First-principles data

Ta2CSi (R-3m, No. 166) by DFT (PBEsol) => mean atomic volume 13.8 Å³ per atom
CaPbCuO3 (Imm2, No. 44), external pressure of 2.5 GPa by DFT (PBEsol) => mean atomic volume 13.3 Å³ per atom
Co2NiSi6 (P-3m1, No. 164), ε_biax = -3.6% in the (0001) plane by GFN1-xTB (tight binding) => mean atomic volume 13.9 Å³ per atom
Au3In2Ag (C2/m, No. 12), external pressure of 2 GPa by DFT (PBEsol) => mean atomic volume 18.5 Å³ per atom
wurtzite MgTe (P63mc), -3% biaxial strain in the (0001) plane by DFT (LDA) => mean atomic volume 31.9 Å³ per atom; vs measured: unstrained MgTe (P63mc): volume 32.42 Å³/atom (diffraction)
wurtzite zinc monosulfide, +1% uniaxial deformation along [0001] by Stillinger-Weber (force field) => mean atomic volume 19.8 Å³ per atom; vs measured: unstrained ZnS (P63mc): volume 19.81 Å³/atom (diffraction)
HfWO5 (Pmn21) by RPBE => mean atomic volume 14.9 Å³ per atom
ScZrPt4 (F-43m, No. 216) by PET-OMat-S (machine-learned potential) => mean atomic volume 17.6 Å³ per atom